Simulation summary

crystal, space group, case, experiment, functional, remark, result
hexagonal MoZrS₄, "P-6m2, no. 187", -, -, PBE+D3(BJ), -, heat of formation -1.2 eV atom⁻¹
monoclinic ZrBr₄, "P2/c, no. 13", at the lattice parameters of ZrCl₄, -, HSE06@PBE, -, theoretical minimum direct energy gap 3.687 eV
tetragonal MgO, "P4₂/mnm, no. 136", -, "MgO (rock-salt, Fm-3m): band gap = 7.8 eV (approximate)", GW (G0W0@PBE), -, theoretical VBM–CBM gap 5.9 eV
cubic TiCoGd₂O₆, "Fm-3m, no. 225", -, -, PET-OMat-S (machine-learned potential), -, softest optical mode frequency at q = 0 (negative if unstable) -276.2 cm⁻¹
hexagonal TiSiC₂, "P6₃mc, no. 186", -, -, LDA, -, theoretical VBM–CBM gap 1.0 eV
tetragonal WP₂, "I4/mmm, no. 139", -, WP2 (Cmc21): volume = 14.64 Å³/atom (diffraction), PBE+D3(BJ), -, cell volume per atom 13 Å³/atom
orthorhombic CaCl2, Pnnm, -, "band gap = 10.5 eV (single crystal, XPS and quantum yield)", PBE0, -, theoretical VBM–CBM gap 7.8 eV
1T-TaSe₂, -, (0001)-plane biaxial strain: -1.5%, "unstrained TaSe2 (1T, P-3m1): density = 8.569 g/cm³; unstrained TaSe2 (CdI2 type, P-3m1): a = 3.48 Å", PBE+D3(BJ), -, cell length a 3.387 Å; cell parameter along the c axis 6.193 Å; density 9.149 g/cm³; mean nearest-neighbor separation 2.587 Å; smallest first-neighbour distance of selenium 2.587 Å; maximum first-shell Se–neighbour separation r_max 2.587 Å
hexagonal Bi₅Zn, "P-62m, no. 189", under an applied pressure of 6 GPa, -, optB88-vdW, -, cell volume per atom 28 Å³/atom
trigonal Al₂Zr₄CN, "P-3m1, no. 164", -, -, PBEsol, without LO-TO splitting, maximum zone-center phonon frequency (no LO-TO splitting) 588 cm⁻¹
half-Heusler YNiBi, F-43m, -1.5% biaxial strain in the (001) plane, -, PET-OMAD-S (machine-learned potential), -, softest optical mode frequency at q = 0 (negative if unstable) 147.0 cm⁻¹
MnSe, P63/mmc, -, -, SCAN, -, magnetic moment per atom 0.0 μB/atom
monoclinic In₃ScAl₂N₆, "C2, no. 5", -, -, LDA, -, me* 0.20 m0
FeCoPdCu, Pmmm, -, -, EAM (force field), doubtful: it relaxed to a cell whose proportions differ from the given one's by over 8%, cell volume per atom 13 Å³/atom
rhombohedral ScF₃, "R-3c, no. 167", -, "ScF3 (Pm-3m): volume = 16.15 Å³/atom (300 K, diffraction)", PBEsol, doubtful, cell volume per atom 16 Å³/atom
SnTa3CGe3, Cm, -, -, r2SCAN, -, cell volume per atom 16 Å³/atom